First-principles data

Formula & Space group & System & Method & Remark & ω$_{max}$(Γ) [cm-1] & experiment \\
\hline
orthorhombic ZnS (zinc sulphide) & Pmmn, No. 59 & - & r²SCAN & without LO-TO splitting & 374 & ZnS (F-43m): highest zone-centre phonon = 277 cm⁻¹ (Raman scattering at room temperature) \\
cubic Pd$_7$Ti & Fm$\bar{3}$m, No. 225 & - & EAM (force field) & without LO-TO splitting & 268 & - \\
orthorhombic ordered Na$_2$CuP$_{0.5}$Sb$_{0.5}$ & Amm2, No. 38 & - & r²SCAN & without LO-TO splitting & 360 & - \\
tetragonal IrBa$_2$O$_4$ & I4/mmm, No. 139 & -0.5% biaxial strain in the (110) plane & PET-MAD-S 1.6 (machine-learned potential) & without LO-TO splitting & 564 & - \\
hexagonal MgI$_2$ (magnesium iodide) & P6$_3$mc, No. 186 & - & r2SCAN+D3(BJ) & without LO-TO splitting & 291 & - \\
cubic GaBa$_2$SbO$_6$ & Fm$\bar{3}$m, No. 225 & - & WC & without LO-TO splitting & 695 & - \\
tetragonal AlKSiO$_4$ & I$\bar{4}$, No. 82 & +3.6% biaxial strain in the (110) plane, other dimensions held & r²SCAN & without LO-TO splitting & 1023 & - \\
H$_4$NI phase III & - & - & r2SCAN+D3(BJ) & without LO-TO splitting & 3262 & - \\